Crystal; Space group; System; Theory; Remark; Result; measured
SrAu2PdGe; Imm2; -; hybrid DFT (HSE06); -; calculated VBM–CBM gap 0.00 eV; -
AcHgO6I; P312; -; hybrid DFT (HSE06); -; calculated VBM–CBM gap 3.10 eV; -
ScRh2Ag; P4/mmm; -; hybrid DFT (HSE06); -; calculated VBM–CBM gap 0.00 eV; -
monoclinic SnTiTe4; No. 10; -; HSE06+D3(BJ); -; volume 27.7 Å³ per atom; -
CuAgGeS2Te; Cm; -; N12; -; volume 22.5 Å³ per atom; -
tetragonal Zr2PdZn3In2; No. 115; in the unit cell of Zr2PdCu3In2; SCAN+rVV10; -; electronic density of states near the Fermi level (within about 0.2 eV) 0.379 states/eV per atom; -
tetragonal K2BeGeTe4; No. 82; ε_biax = +2% in the (001) plane; DFT (r2SCAN); -; "unit-cell edge length a 7.910 Å; cell parameter along the c axis 8.779 Å; density ρ 4.053 g/cm³; mean nearest-neighbour distance 2.771 Å; minimum first-shell distance around Te 2.469 Å; maximum distance from Te to its first-shell neighbors 2.631 Å"; -
Tl3Cd2Cl7; I4/mmm; -; HISS+SOC; -; calculated smallest direct gap 4.524 eV; -
hexagonal TiTe2 (titanium ditelluride); No. 186; -; r2SCAN+D3(BJ); -; lowest Γ-point phonon frequency excluding acoustic modes (imaginary reported as negative) 21.31 cm-1; -
rhombohedral Hf2GaC; No. 166; uniaxially strained by +1.5% along [11-20]; DFT (PBEsol); -; volume 16.0 Å³ per atom; -
3R-niobium disulphide; -; [11-20]–[1-100] shear strain: +2.25%; optB88-vdW; without LO-TO splitting; highest Γ-point phonon frequency 376 cm-1; unstrained NbS2 (3-layer polytype, R3m): highest zone-centre phonon 450 cm⁻¹ (Raman spectroscopy)
Rh2In3; P-3m1; at 4 GPa; DFT (PBEsol); -; volume 18.3 Å³ per atom; -
tetragonal ZnHfN2; No. 122; -; PET-OMat-S (machine-learned potential); -; B0 137 GPa; -
Sc2CoPt3Ag2; Fmmm; -; PET-OMat-S (machine-learned potential); -; B0 146 GPa; -
tetragonal TiPdCuAu; No. 119; -; SevenNet-0 (machine-learned potential); -; "stiffness matrix element C44 37.58 GPa; VRH Poisson's ratio 0.423; longitudinal sound speed in the polycrystalline material 4.309 km s⁻¹; speed of sound (shear waves, polycrystal) 1.574 km s⁻¹; θD^el 214.5 K"; -
tetragonal Al2B3N5; No. 119; pressure: 2 GPa; DFT (PBEsol); -; εs 9.3; -